DFT results

crystal & symmetry & system & experimental value & functional & result \\
\hline
hexagonal tripotassium arsenide & - & - & - & DFT-PBE & polycrystalline shear modulus in the Voigt-Reuss-Hill approximation 5.88 GPa; Young's modulus (Voigt–Reuss–Hill average) 15.33 GPa; second-order elastic constant C11 21.92 GPa; second-order elastic constant C12 12.50 GPa; second-order elastic constant C13 4.48 GPa; second-order elastic constant C33 29.55 GPa \\
hexagonal SrPbSn & P6_3/mmc, No. 194 & - & - & MACE-MPA-0 (machine-learned potential) & polycrystalline shear modulus in the Voigt-Reuss-Hill approximation 11.49 GPa; Young's modulus (Voigt–Reuss–Hill average) 30.63 GPa; second-order elastic constant C11 42.86 GPa; second-order elastic constant C12 26.16 GPa; second-order elastic constant C13 25.17 GPa; second-order elastic constant C33 36.94 GPa \\
perovskite KMgF3 & Pm-3m & - & shear modulus 48.8 GPa, C11 138 GPa, C12 44.1 GPa (298 K, ultrasonic pulse superposition), C44 49.83 GPa & DFT (LDA) & polycrystalline shear modulus in the Voigt-Reuss-Hill approximation 55.44 GPa; Young's modulus (Voigt–Reuss–Hill average) 138.2 GPa; second-order elastic constant C11 179.3 GPa; second-order elastic constant C12 46.92 GPa; second-order elastic constant C44 49.23 GPa \\
trigonal In6SbAs5 & P3m1, No. 156 & - & - & MACE-MPA-0 (machine-learned potential) & polycrystalline shear modulus in the Voigt-Reuss-Hill approximation 18.94 GPa; Young's modulus (Voigt–Reuss–Hill average) 50.32 GPa; second-order elastic constant C11 80.05 GPa; second-order elastic constant C12 35.54 GPa; second-order elastic constant C13 30.48 GPa; second-order elastic constant C33 86.31 GPa \\
monoclinic zirconium(IV) selenide (ZrSe2) & P2_1/c, No. 14 & - & - & PET-OMAD-S (machine-learned potential) & polycrystalline shear modulus in the Voigt-Reuss-Hill approximation 34.40 GPa; Young's modulus (Voigt–Reuss–Hill average) 85.82 GPa; Poisson's ratio (Hill) 0.247; isotropic aggregate VP 4.082 km s⁻¹; polycrystalline shear wave velocity 2.365 km s⁻¹; elastic Debye temperature θD 277.1 K \\
cubic ScPd3 & Pm-3m, No. 221 & on the lattice of ScAl3 & - & PET-OMat-S (machine-learned potential) & polycrystalline shear modulus in the Voigt-Reuss-Hill approximation 38.78 GPa; Young's modulus (Voigt–Reuss–Hill average) 102.5 GPa; second-order elastic constant C11 126.7 GPa; second-order elastic constant C12 80.66 GPa; second-order elastic constant C44 55.00 GPa; Poisson's ratio (Hill) 0.322 \\
Ga7N4P3 & R3m & - & - & PET-OMAD-S (machine-learned potential) & polycrystalline shear modulus in the Voigt-Reuss-Hill approximation 56.71 GPa; Young's modulus (Voigt–Reuss–Hill average) 146.3 GPa; second-order elastic constant C11 188.4 GPa; second-order elastic constant C12 74.25 GPa; second-order elastic constant C13 67.17 GPa; second-order elastic constant C33 257.8 GPa \\
monoclinic ZrTi6N7 & C2/m, No. 12 & - & - & GFN1-xTB (tight binding) & polycrystalline shear modulus in the Voigt-Reuss-Hill approximation 112.7 GPa; Young's modulus (Voigt–Reuss–Hill average) 290.7 GPa; Poisson's ratio (Hill) 0.289; isotropic aggregate VP 7.888 km s⁻¹; polycrystalline shear wave velocity 4.294 km s⁻¹; elastic Debye temperature θD 679.5 K \\
In3AlP4 & P-4m2 & - & - & DFT (LDA) & polycrystalline shear modulus in the Voigt-Reuss-Hill approximation 36.96 GPa; Young's modulus (Voigt–Reuss–Hill average) 95.28 GPa; second-order elastic constant C11 133.2 GPa; second-order elastic constant C12 34.96 GPa; second-order elastic constant C13 58.89 GPa \\
cubic La3Sn & Pm-3m, No. 221 & - & - & MACE-MPA-0 (machine-learned potential) & polycrystalline shear modulus in the Voigt-Reuss-Hill approximation 23.44 GPa; Young's modulus (Voigt–Reuss–Hill average) 58.54 GPa; second-order elastic constant C11 57.34 GPa; second-order elastic constant C12 29.52 GPa; second-order elastic constant C44 33.26 GPa; Poisson's ratio (Hill) 0.248 \\
cubic NbRuSi & F-43m, No. 216 & - & - & MACE-MPA-0 (machine-learned potential) & polycrystalline shear modulus in the Voigt-Reuss-Hill approximation 85.81 GPa; Young's modulus (Voigt–Reuss–Hill average) 230.2 GPa; second-order elastic constant C11 336.5 GPa; second-order elastic constant C12 194.7 GPa; second-order elastic constant C44 97.51 GPa; Poisson's ratio (Hill) 0.341 \\
orthorhombic Ni3Ag3Sn2 & Pmm2, No. 25 & - & - & MACE-MPA-0 (machine-learned potential) & polycrystalline shear modulus in the Voigt-Reuss-Hill approximation 29.82 GPa; Young's modulus (Voigt–Reuss–Hill average) 81.33 GPa; Poisson's ratio (Hill) 0.364; isotropic aggregate VP 3.829 km s⁻¹; polycrystalline shear wave velocity 1.773 km s⁻¹; elastic Debye temperature θD 235.3 K \\
alpha-germanium & - & at 3 GPa & Ge (Fd-3m) at ambient pressure: shear modulus 56.46 GPa, Young's modulus 128 GPa, C11 128.35 GPa (single crystal, 298 K), C44 66.66 GPa (single crystal, 298 K); Ge (cubic, Fd-3m) at ambient pressure: Poisson's ratio 0.278; Ge (diamond, Fd-3m) at ambient pressure: C12 48.3 GPa (300 K) & GFN1-xTB (tight binding) & polycrystalline shear modulus in the Voigt-Reuss-Hill approximation 32.82 GPa; Young's modulus (Voigt–Reuss–Hill average) 87.16 GPa; second-order elastic constant C11 118.0 GPa; second-order elastic constant C12 67.64 GPa; second-order elastic constant C44 39.20 GPa; Poisson's ratio (Hill) 0.328 \\
cubic Mg4MnN4 & P-43m, No. 215 & - & - & PET-OMat-S (machine-learned potential) & polycrystalline shear modulus in the Voigt-Reuss-Hill approximation 47.92 GPa; Young's modulus (Voigt–Reuss–Hill average) 126.0 GPa; second-order elastic constant C11 204.2 GPa; second-order elastic constant C12 68.22 GPa; second-order elastic constant C44 37.80 GPa; Poisson's ratio (Hill) 0.315 \\
InGaY2N4 & P-42m & - & - & PET-OMAD-S+D3(BJ) (machine-learned potential) & polycrystalline shear modulus in the Voigt-Reuss-Hill approximation 39.05 GPa; Young's modulus (Voigt–Reuss–Hill average) 106.8 GPa; second-order elastic constant C11 179.6 GPa; second-order elastic constant C12 127.4 GPa; second-order elastic constant C13 106.8 GPa; second-order elastic constant C33 168.0 GPa \\
trigonal InGa3Se3S & P3m1, No. 156 & - & - & PET-MAD-S 1.6+D3(BJ) (machine-learned potential) & polycrystalline shear modulus in the Voigt-Reuss-Hill approximation 19.67 GPa; Young's modulus (Voigt–Reuss–Hill average) 49.36 GPa; second-order elastic constant C11 92.98 GPa; second-order elastic constant C12 26.95 GPa; second-order elastic constant C13 11.94 GPa; second-order elastic constant C33 42.10 GPa \\
hexagonal Sc4CdSnC2 & P-6m2, No. 187 & - & - & SevenNet-l3i5 (machine-learned potential) & polycrystalline shear modulus in the Voigt-Reuss-Hill approximation 43.34 GPa; Young's modulus (Voigt–Reuss–Hill average) 110.3 GPa; second-order elastic constant C11 143.0 GPa; second-order elastic constant C12 52.47 GPa; second-order elastic constant C13 52.68 GPa; second-order elastic constant C33 128.2 GPa \\
rhombohedral InAuSb2 & R3m, No. 160 & - & - & PET-MAD-S 1.6 (machine-learned potential) & polycrystalline shear modulus in the Voigt-Reuss-Hill approximation 7.64 GPa; Young's modulus (Voigt–Reuss–Hill average) 21.85 GPa; second-order elastic constant C11 62.30 GPa; second-order elastic constant C12 44.26 GPa; second-order elastic constant C13 46.64 GPa; second-order elastic constant C33 66.18 GPa \\
rock-salt GeSe & Fm-3m & - & - & DFT-r2SCAN & polycrystalline shear modulus in the Voigt-Reuss-Hill approximation 49.75 GPa; Young's modulus (Voigt–Reuss–Hill average) 118.5 GPa; second-order elastic constant C11 176.4 GPa; second-order elastic constant C12 7.51 GPa; second-order elastic constant C44 34.39 GPa; Poisson's ratio (Hill) 0.191 \\
tetragonal K3TaBi2O9 & P4/mmm, No. 123 & - & - & PET-OMat-S (machine-learned potential) & polycrystalline shear modulus in the Voigt-Reuss-Hill approximation 80.19 GPa; Young's modulus (Voigt–Reuss–Hill average) 190.4 GPa; second-order elastic constant C11 271.6 GPa; second-order elastic constant C12 31.13 GPa; second-order elastic constant C13 17.25 GPa; second-order elastic constant C33 240.5 GPa \\
trigonal InAl2Sb3 & P3m1, No. 156 & - & - & DFT-PBEsol & polycrystalline shear modulus in the Voigt-Reuss-Hill approximation 25.81 GPa; Young's modulus (Voigt–Reuss–Hill average) 66.03 GPa; second-order elastic constant C11 88.84 GPa; second-order elastic constant C12 32.68 GPa; second-order elastic constant C13 27.76 GPa \\
orthorhombic PbHgSTe & Pmm2, No. 25 & - & - & PET-OMAD-S (machine-learned potential) & polycrystalline shear modulus in the Voigt-Reuss-Hill approximation 16.50 GPa; Young's modulus (Voigt–Reuss–Hill average) 41.93 GPa; Poisson's ratio (Hill) 0.271; isotropic aggregate VP 2.559 km s⁻¹; polycrystalline shear wave velocity 1.435 km s⁻¹; elastic Debye temperature θD 154.1 K \\
Mo2Ti2CN3 & R3m & - & - & PET-OMAD-S (machine-learned potential) & polycrystalline shear modulus in the Voigt-Reuss-Hill approximation 135.9 GPa; Young's modulus (Voigt–Reuss–Hill average) 351.6 GPa; second-order elastic constant C11 446.2 GPa; second-order elastic constant C12 183.3 GPa; second-order elastic constant C13 220.5 GPa; second-order elastic constant C33 414.3 GPa \\
rhombohedral BiSbSe2Te & R3m, No. 160 & - & - & MACE-MPA-0+D3(BJ) (machine-learned potential) & polycrystalline shear modulus in the Voigt-Reuss-Hill approximation 16.28 GPa; Young's modulus (Voigt–Reuss–Hill average) 42.61 GPa; second-order elastic constant C11 68.69 GPa; second-order elastic constant C12 28.23 GPa; second-order elastic constant C13 26.56 GPa; second-order elastic constant C33 43.46 GPa \\
galena (lead sulphide) & Fm-3m, No. 225 & - & shear modulus 27.9 GPa (isotropic average of measured elastic constants), Young's modulus 84 GPa (cubic, polycrystal, 293 K), Poisson's ratio 0.27 (cubic, polycrystal, 293 K) & r2SCAN+rVV10 & polycrystalline shear modulus in the Voigt-Reuss-Hill approximation 33.14 GPa; Young's modulus (Voigt–Reuss–Hill average) 84.08 GPa; Poisson's ratio (Hill) 0.269 \\
rhombohedral lithium tetrafluoroantimonate(III) (LiSbF4) & R-3m, No. 166 & - & - & DFT-PBE & polycrystalline shear modulus in the Voigt-Reuss-Hill approximation 14.13 GPa; Young's modulus (Voigt–Reuss–Hill average) 38.78 GPa; second-order elastic constant C11 99.63 GPa; second-order elastic constant C12 57.02 GPa; second-order elastic constant C13 33.17 GPa \\
tetragonal Al2PN & P-4m2, No. 115 & - & - & PET-OMAD-S (machine-learned potential) & polycrystalline shear modulus in the Voigt-Reuss-Hill approximation 67.12 GPa; Young's modulus (Voigt–Reuss–Hill average) 170.4 GPa; second-order elastic constant C11 233.5 GPa; second-order elastic constant C12 43.31 GPa; second-order elastic constant C13 94.48 GPa; second-order elastic constant C33 177.2 GPa \\
gamma-indium(II) selenide & - & - & C33 36 GPa & PET-OMat-S+D3(BJ) (machine-learned potential) & polycrystalline shear modulus in the Voigt-Reuss-Hill approximation 14.82 GPa; Young's modulus (Voigt–Reuss–Hill average) 37.80 GPa; second-order elastic constant C11 63.80 GPa; second-order elastic constant C12 22.12 GPa; second-order elastic constant C13 13.81 GPa; second-order elastic constant C33 37.18 GPa \\
trigonal Zn3S2Te & P3m1, No. 156 & - & - & DFT-PBEsol & polycrystalline shear modulus in the Voigt-Reuss-Hill approximation 29.67 GPa; Young's modulus (Voigt–Reuss–Hill average) 77.39 GPa; second-order elastic constant C11 112.1 GPa; second-order elastic constant C12 43.78 GPa; second-order elastic constant C13 39.38 GPa \\
L12 Pt3Ga & - & - & - & CHGNet 0.3.0 (machine-learned potential) & polycrystalline shear modulus in the Voigt-Reuss-Hill approximation 14.35 GPa; Young's modulus (Voigt–Reuss–Hill average) 42.08 GPa; second-order elastic constant C11 232.6 GPa; second-order elastic constant C12 199.3 GPa; second-order elastic constant C44 12.99 GPa; Poisson's ratio (Hill) 0.467 \\
triclinic LuAgNb4O12 & P-1, No. 2 & - & - & PET-MAD-S 1.6 (machine-learned potential) & polycrystalline shear modulus in the Voigt-Reuss-Hill approximation 20.38 GPa; Young's modulus (Voigt–Reuss–Hill average) 54.70 GPa; Poisson's ratio (Hill) 0.342; isotropic aggregate VP 4.341 km s⁻¹; polycrystalline shear wave velocity 2.125 km s⁻¹; elastic Debye temperature θD 274.7 K \\
Fe7Si4 & P-6m2 & - & - & PET-OMat-S (machine-learned potential) & polycrystalline shear modulus in the Voigt-Reuss-Hill approximation 62.68 GPa; Young's modulus (Voigt–Reuss–Hill average) 167.8 GPa; second-order elastic constant C11 302.6 GPa; second-order elastic constant C12 152.6 GPa; second-order elastic constant C13 107.7 GPa; second-order elastic constant C33 240.2 GPa \\